Crystal; Space group; Case; Method; Remark; Result; lab value
rhombohedral GeSe; -; nanosheet, 3 monolayers; rSCAN; doubtful: the k-points may have missed a band edge, or a crossing of bands; conduction band minimum below the vacuum level 3.60 eV; GeSe (Pnma): electron affinity 4.27 eV (ionisation energy less the band gap)
rhombohedral GeSb2Se2Te2; R3m; -; LDA; -; average volume per atom 27.3 Å³ per atom; -
cubic SrIr2; Fd-3m; Au_Ir defect, substitution level 1/16; PBEsol; doubtful; DOS near EF (about ±0.4 eV) 0.888 states/eV per atom; -
ZnAl2S4; R3m; -; revPBE+D3(BJ); -; average volume per atom 18.8 Å³ per atom; ZnAl2S4 (Fd-3m): volume 17.88 Å³/atom (diffraction)
orthorhombic TiMo2; Fmmm; (010) surface plane, 11.4 Å thick layer; PBE; -; surface energy 2.40 J m⁻²; -
SnGeSi; Cm; -; PBE; -; average volume per atom 26.3 Å³ per atom; -
Sc3InN4; C2/m; (010) surface, 4.8 Å film; PET-OMAD-S+D3(BJ) (machine-learned potential); -; surface energy 3.28 J m⁻²; -
monoclinic Y4Sc2AlInN8; Pm; -; PBE; -; average volume per atom 12.9 Å³ per atom; -
hexagonal YCo3NiB; P6/mmm; -; SevenNet-l3i5 (machine-learned potential); -; Debye temperature ΘD from the average sound velocity 392.7 K; -
trigonal Ag2CuAl; P3m1; (11-20) surface plane, 4.2 Å thick layer; PBE; doubtful; DOS near EF (about ±0.2 eV) 0.495 states/eV per atom; -
orthorhombic La2GaAl2As; Imm2; neutral As_Ga defect, 30-atom supercell, referenced to the pure elements; PBEsol; -; defect formation enthalpy ΔHf -0.20 eV; -
orthorhombic SnGeSe2; Pmc2_1; -; SCAN; -; harmonic average of the effective mass of holes over crystal directions 0.384 mₑ; -
VCrMo2N4; P-3m1; (11-20) surface, 5.6 Å film; revPBE; doubtful: it includes the strain energy of another functional's geometry; surface energy 2.12 J m⁻²; -
monoclinic Ga2Al3As3Sb2; Cm; (010) surface plane, 6.3 Å thick layer; PBE; -; ionization potential 5.04 eV; -
VCo2Si6; P-3m1; As substituting for Si (next to 1 Co, 3 Si and 3 V), 1 in 24; LDA; doubtful: it includes the strain energy of another functional's geometry; substitution energy E_sub 0.28 eV; -
Si2CGe; P3m1; Ga substituting for Si (3-fold site), 1 in 18; PBEsol; -; substitution energy E_sub -1.03 eV; -
Ca2CuO2Br2; -; Se_Br defect in a sheet, substitution level 1/8; PET-OMat-S (machine-learned potential); -; substitution energy E_sub 2.02 eV; -
C15 ZrV2; -; neutral Va_V defect, 24-atom supercell, V-rich conditions; SevenNet-l3i5 (machine-learned potential); -; defect formation enthalpy ΔHf 1.54 eV; -
tetragonal Fe3P; I-4; S_P defect, with 25% sulfur; PW91; -; "DOS near EF (about ±0.4 eV) 0.839 states/eV per atom; spin polarization near EF -42.12 %; total magnetic moment per cell 24.51 Bohr magnetons; largest on-site spin moment 2.377 Bohr magnetons"; -
SnSiO4; C2221; neutral Sn vacancy, 24-atom cell; HSE06@PBE; -; "calculated gap between the highest occupied and lowest unoccupied levels 2.309 eV; total magnetic moment per cell 4 Bohr magnetons; largest on-site spin moment 0.486 Bohr magnetons"; -
Cs2PdI6; I4/mmm; (100) surface, 4.4 Å film; HSE06@PBE; -; conduction band minimum below the vacuum level 4.63 eV; -
orthorhombic ThRu2B2; Fddd; (001) surface plane, 10.0 Å thick layer; r2SCAN+SOC; doubtful: it includes the strain energy of another functional's geometry; surface energy 2.25 J m⁻²; -
orthorhombic PdNiGe2; Pmn2_1; (100) surface plane, 3.5 Å thick layer; r2SCAN; -; workfunction 5.02 eV; -
HfZrS2Te2; Pm; -; optB88-vdW; -; average volume per atom 27.1 Å³ per atom; -